Simulation summary

formula & space group & case & observed & theory & remark & result \\
\hline
AgSn2Te3 & Immm & - & - & LAK & doubtful: it includes the strain energy of another functional's geometry & formation energy -0.09 eV/atom \\
intermetallic Hf4NiPd7Zn4 & P-43m & - & - & MACE-MPA-0 (machine-learned potential) & - & volume 16.1 Å³/atom \\
ZrSn2S4Se2 & C2/m & -1.5% isotropic strain within the (001) plane & - & rev-vdW-DF2 & doubtful: the gap is so narrow that the bands may be inverted & mean electron effective mass 0.75 m_e \\
Si3GeO8 & I-42m & - & - & r2SCAN+D3(BJ) & - & density 3.696 g/cm³; mean distance to the nearest neighbour 1.652 Å; lattice constant a 4.070 Å; lattice constant c 15.45 Å; mean distance from the O site to its 2 nearest neighbours 1.673 Å \\
mercury zinc sulfide HgZn4S5 & I-4 & - & - & PBEsol & - & calculated smallest direct gap 1.401 eV \\
C10H9N3 & P-1 & at a pressure of 1.5 GPa & - & HSE06+D3 & - & calculated smallest direct gap 3.546 eV; hole mass (harmonic mean over directions) 2.386 m_e \\
nickel molybdenum oxide Ni2Mo3O8 & P6_3mc & +2% isotropic strain within the (0001) plane & unstrained Ni2Mo3O8 (hexagonal, polar honeycomb M2Mo3O8 type, P63mc): ordered moment = 1.1 μB (single crystal, for Ni, 2 K, single-crystal neutron diffraction) & PBEsol & doubtful: this method may have relaxed the cell to another structure than the given one & density of states within about 0.4 eV of the Fermi level 0.420 states/eV per atom; spin polarisation near the Fermi level -32.53 %; largest spin moment on one atom 1.453 μB; energy relative to the unstrained cell 9.455 meV/atom; mean in-plane stress, positive in tension 6.875 GPa \\
TlC4O2F2 & P-1 & [010] axis strained uniaxially by +1.5% & - & r²SCAN & - & mean electron effective mass 1.20 m_e \\
potassium silver manganese chloride KAgMnCl6 & P312 & - & - & MACE-MPA-0 (machine-learned potential) & without LO-TO splitting & highest zone-center phonon frequency 289 cm-1 \\
alpha′-digallium trisulfide & Cc & +3.38% [001]/[010] shear strain & unstrained Ga2S3 (Cc): band gap = 3.4 eV & GLLB-SC & - & calculated smallest direct gap 3.392 eV \\
AgGaTe2 & I-42d & -0.5% uniaxial strain along [110] & unstrained AgGaTe2 (chalcopyrite, I-42d): band gap = 1.32 eV (300 K) & AM05 & - & calculated band gap 0.41 eV \\
yttrium nickel antimonide YNiSb & F-43m & - & volume = 20.96 Å³/atom (diffraction) & PET-OMat-S (machine-learned potential) & - & volume 21.4 Å³/atom \\
intermetallic Ni2AuSn4 & R-3m & - & - & PBEsol & - & volume 19.4 Å³/atom \\
intermetallic AlAg5Zn2 & I4/mmm & - & - & RPA@r2SCAN & - & formation energy -0.04 eV/atom \\
Cu3PSe4 & Pmn21 & - & band gap = 1.35 eV (optical band gap) & HSE06 & - & calculated smallest direct gap 1.131 eV \\
Ru3Ni3Ge2Si2 & Cm & +0.5% isotropic strain within the (010) plane & - & HSE06 & - & calculated band gap 0.00 eV \\
TiWRu3Co3 & P-4m2 & +2% biaxial strain in the (100) plane, other dimensions held & - & PBEsol & - & calculated band gap 0.00 eV \\
Zr5SSe9 & P3m1 & at a pressure of 3 GPa & - & r2SCAN+D3(BJ) & - & volume 23.5 Å³/atom \\
titanium vanadium oxide TiVO4 & Pmc2_1 & +1.5% (001) biaxial strain, out-of-plane dimension fixed & - & PBEsol+U & - & density of states within about 0.4 eV of the Fermi level 0.040 states/eV per atom; spin polarisation near the Fermi level 99.99 %; largest spin moment on one atom 1.113 μB \\
D024 ZrPd3 & P6_3/mmc & - & - & r²SCAN & - & density of states within about 0.4 eV of the Fermi level 0.187 states/eV per atom \\
potassium platinum copper oxide K5PtCuO2 & P4/mmm & - & - & MACE-MPA-0 (machine-learned potential) & without LO-TO splitting & highest zone-center phonon frequency 440 cm-1 \\
C14H10In2Cl4O4 & P-1 & - & - & DD-RSH-CAM+SOC & - & calculated smallest direct gap 5.775 eV \\
gallium niobium oxide Ga4NbO8 & C2/m & - & - & N12 & - & density of states within about 0.4 eV of the Fermi level 0.149 states/eV per atom \\
vanadium selenide V2Se3 & R-3 & - & - & PBEsol+SOC & - & calculated band gap 0.00 eV \\